Computed values

We ran vdW-DF2 on WTiMo2Te8 (space group Pm, no. 6) (remark: doubtful: it includes the strain energy of another functional's geometry) and found that its formation energy is 0.1 eV per atom.
We ran GGA-PBE on the (001) surface of Cu$_2$NiSn (space group Cmcm) (4.3 Å thick film) (remark: doubtful) and found that its density of states within about 0.2 eV of the Fermi level is 0.630 states/eV per atom.
We ran GGA-PBE on Mg$_3$Cd$_2$ZnO$_6$ (space group C2/m) and found that its mean distance from Mg to its 6 nearest neighbours is 2.164 Å and its mean distance from Cd to its 6 nearest neighbours is 2.333 Å.
When the (110) surface of CsCl-type CsI (space group Pm-3m) (19.1 Å film) is calculated with PBE0@PBE, the ionization potential is 6.0 eV. When CsI (Pm-3m) is measured, the ionisation energy is 6.4 eV (photoemission threshold).
When the (100) surface of MgPbO$_2$ (space group P4/nmm) (6.4 Å thick film) is calculated with GGA-PBE, the surface energy is 0.6 J/m².
We ran HSE06 on Ge$_2$N$_2$O (space group Cmc2$_1$) and found that its calculated band gap is 4.1 eV.
When the (11$\bar{2}$0) surface of TaSiC$_2$ (space group P3m1) (4.8 Å thick film) is calculated with GGA-PBE, the surface energy is 1.9 J/m².
When In-site Pb in CuInSSe (space group P3m1) (1-in-9 replacement) is calculated with GGA-PBE, the substitution energy is 0.2 eV.
When the (11-20) surface of ScAlN2 (space group P3m1) (5.0 Å film) is calculated with GGA-PBEsol, the mean distance to the nearest neighbour is 1.891 Å, the distance between the film's outermost nuclei is 3.469 Å and the shortest distance between two atoms is 1.816 Å.
We ran GGA-PBEsol on the (010) surface of BiSbSTe$_2$ (space group C2/m) (8.4 Å thick film) (remark: doubtful: it includes the strain energy of another functional's geometry) and found that its surface energy is 0.3 J/m².
We ran PBE+D3(BJ) on ordered Mg$_{0.5}$Cd$_{0.5}$O (space group P$\bar{4}$m2) and found that its calculated band gap is 1.1 eV.
When the (010) surface of ordered ZnS$_{0.5}$Se$_{0.5}$ (space group Pmc2$_1$) (20.5 Å thick film) is calculated with PBE0@PBE, the calculated band gap is 3.3 eV.
When HfSn$_2$GeO$_8$ (space group Cmm2) is calculated with GGA-PBE, the lattice constant a is 6.706 Å, the lattice constant b is 6.743 Å and the lattice constant c is 6.323 Å.
We ran r2SCAN+D3(BJ) on a 2D sheet of AsPTe$_3$ (space group C2/m) (3L) and found that its electron affinity is 4.1 eV.
When the (100) surface of HfZrN (space group Pmn21) (8.1 Å film) is calculated with GGA-PBE, the work function is 3.2 eV.
When the (101) surface of Mg$_2$Ni (space group I4/mcm) (4.0 Å thick film) is calculated with LDA, the work function is 3.7 eV.
When a neutral Si vacancy (next to 2 Mo, 5 Si and 3 W) in NbW$_2$MoSi$_8$ (space group P2/m) (24-atom supercell) is calculated with LDA, the mean outward shift of the defect site's first shell of neighbours is -0.026 Å and the largest shift of a host atom is 0.141 Å.
When the (100) surface of ZrTiO4 (space group I-4m2) (7.8 Å film) is calculated with GGA-PBEsol, the calculated smallest direct gap is 3.274 eV. When bulk ZrTiO4 (alloy, Pbcn) is measured, the band gap is 3.65 eV (diffuse reflectance at room temperature).
We ran PBE+D3(BJ) on IrPtO$_4$ (space group P$\bar{3}$m1) and found that its density of states within about 0.4 eV of the Fermi level is 0.390 states/eV per atom.
We ran GGA-PBE on ordered Mg$_{0.25}$Zn$_{0.75}$O (space group Pm$\bar{3}$m) and found that its highest zone-centre vibration of the computed cell is 462.9 cm⁻¹ and its energy of mixing from ZnO and MgO in the Fm-3m structure is -9.011 meV/atom.
When a neutral O vacancy (site 2 of 2) in MnCr2O4 (space group I41md) (28-atom cell) is calculated with GGA-PBEsol, the mean outward shift of the defect site's first shell of neighbours is -0.108 Å and the largest shift of a host atom is 0.264 Å.
We ran PBE+D3(BJ) on a 2D form of t-SnBaF4 (2-layer stack) and found that its ionization potential is 5.6 eV.
We ran GGA-PBE on Co3Ir (space group P63/mmc) and found that its calculated band gap is 0.0 eV.
When the (001) surface of tetragonal WSi2 (space group I4/mmm) (3.9 Å film) is calculated with GGA-PBEsol, the surface energy is 2.7 J/m².